{"formula": "TiZrCN", "sg": "P4/mmm", "xc": "SevenNet-0 (machine-learned potential)", "softest optical mode frequency at q = 0 (negative if unstable) [1/cm]": 165.2}
{"formula": "zinc monoxide", "sg": "F-43m", "xc": "PBEsol", "average volume per atom [Å^3/atom]": 11.8, "measured": "ZnO (P63mc): volume 11.80 Å³/atom (diffraction)"}
{"formula": "In2AlP2Sb", "sg": "Imm2", "case": "(010)-oriented surface, 8.5 Å thick", "xc": "PBE0@PBE", "calculated minimum vertical band gap [eV]": 2.044}
{"formula": "A15 vanadium-gallium", "sg": "Pm-3n", "xc": "PBEsol", "maximum local spin moment [μB]": 0.134}
{"formula": "Nb3Bi", "sg": "Pm-3n", "xc": "PET-OMat-S (machine-learned potential)", "formation energy per atom [eV atom⁻¹]": 0.06}
{"formula": "LaCu2Sn2", "sg": "P4/nmm", "xc": "PET-MAD-S 1.6 (machine-learned potential)", "average volume per atom [Å^3/atom]": 21.3, "measured": "volume 20.94 Å³/atom (diffraction)"}
{"formula": "TiNbRu2", "sg": "P4/mmm", "case": "(110)-oriented surface, 4.3 Å thick", "xc": "r²SCAN", "workfunction [eV]": 4.35}
{"formula": "ilmenite-type lithium metatantalate", "sg": "R-3", "xc": "r²SCAN+D3(BJ)", "average volume per atom [Å^3/atom]": 11.0, "measured": "LiTaO3 (R3c): volume 10.57 Å³/atom (293 K, diffraction)"}
{"formula": "HfSnS2Se2", "sg": "P3m1", "case": "neutral Sn vacancy, 24-atom cell", "xc": "HSEsol", "calculated largest energy gap near the Fermi level [eV]": 1.303, "calculated E_LUMO − E_HOMO [eV]": 1.303}
{"formula": "beta-cristobalite SiO2", "sg": "I-42d", "case": "(110) surface, 5.3 Å film", "xc": "RPBE+D3", "remark": "doubtful: it includes the strain energy of another functional's geometry", "specific surface energy [J/m2]": 1.26, "measured": "SiO2 (amorphous): mean surface energy 0.26 J/m² (296 K, total surface energy (enthalpy), heat of solution)"}
{"formula": "TiSiC2", "sg": "P6_3mc", "case": "Ti-site Zr, 1 out of 8", "xc": "PBE0", "calculated largest energy gap near the Fermi level [eV]": 2.601, "calculated E_LUMO − E_HOMO [eV]": 2.601}
{"formula": "Ni4InSb", "sg": "P-6m2", "xc": "PBE", "formation energy per atom [eV atom⁻¹]": -0.10}